Calculated properties

barium zinc oxide (BaZn2O3) (space group #71) / MACE-MPA-0 (machine-learned potential) / bulk modulus 105 GPa
InSbS (space group #11) / PET-OMat-S (machine-learned potential) / bulk modulus 16 GPa
vanadium tungsten silicide (V2WSi2) (space group #127) / MACE-MPA-0 (machine-learned potential) / bulk modulus 222 GPa
intermetallic MgLaCu (space group #129) / PBEsol / bulk modulus 47 GPa
titanium hafnium carbide (Ti4HfC4) (space group #87) / GFN1-xTB (tight binding) / bulk modulus 197 GPa
iron copper boride (FeCuB2) (space group #44) / r²SCAN / bulk modulus 211 GPa
intermetallic HfAuPtZn (space group #216) / HSE06 / bulk modulus 165 GPa
BaGa2Se2Te2 (space group #66) / HISS / bulk modulus 27 GPa
Mg4S2SeTe (space group P4mm) / PET-MAD-S 1.6 (machine-learned potential) / bulk modulus 54 GPa
strontium zinc silicide (SrZn3Si) (space group #107) / HSE06 / bulk modulus 60 GPa
Sc3SeS2 (space group Cmcm) / SevenNet-l3i5 (machine-learned potential) / bulk modulus 95 GPa
Ca2Co4Si2GeSb (space group #38) / PBEsol / bulk modulus 109 GPa
intermetallic Mg2LaCu2 (space group #139) / PBEsol / bulk modulus 60 GPa
K2Sn2Se5O (space group #1) / MACE-MPA-0 (machine-learned potential) / bulk modulus 14 GPa
ZrGeO4 (space group #65) / SG4 / bulk modulus 217 GPa; vs observed: ZrGeO4 (I41/a): bulk modulus 238 GPa (high-pressure angle-dispersive powder X-ray diffraction)
intermetallic CuAg3Zn4 (space group #123) / PBEsol / bulk modulus 119 GPa
lanthanum gold nitride (LaAuN) (space group #129) / HISS / bulk modulus 119 GPa
rock-salt HfC (space group Fm-3m) / r²SCAN / bulk modulus 253 GPa; vs observed: bulk modulus 241 GPa (298 K)
K2SrO2 (space group P-3m1) / PBEsol / bulk modulus 11 GPa
barium strontium lead sulfide (BaSr2Pb3S6) (space group #12) / PBEsol / bulk modulus 55 GPa
KBe4As3 (space group P4/mmm) / PET-MAD-S 1.6 (machine-learned potential) / bulk modulus 48 GPa
Cs2ZnCl2F3 (space group #65) / SevenNet-l3i5 (machine-learned potential) / bulk modulus 21 GPa
In2TiAlSb2P2 (space group #1) / PET-OMat-S (machine-learned potential) / bulk modulus 51 GPa
SrLaAgSeTe2 (space group Cmcm) / PET-OMat-S (machine-learned potential) / bulk modulus 38 GPa
Au2AsPS8 (space group #5) / PBEsol / bulk modulus 20 GPa
YRhTe (space group F-43m) / PBEsol / bulk modulus 111 GPa
hafnium molybdenum boride (HfMoB4) (space group #191) / r²SCAN / bulk modulus 287 GPa
intermetallic NbMo7 (space group #123) / HSE06 / bulk modulus 275 GPa
Al2AsSb (space group #122) / PBEsol / bulk modulus 62 GPa
intermetallic Hf4Pt4ZnHg3 (space group #2) / MACE-MPA-0 (machine-learned potential) (remark: doubtful: it relaxed to a cell whose proportions differ from the given one's by over 8%) / bulk modulus 120 GPa
AgGaSSe (space group #12) / rVV10 / bulk modulus 26 GPa
intermetallic ScAgCuZn (space group #216) / PET-MAD-S 1.6 (machine-learned potential) / bulk modulus 93 GPa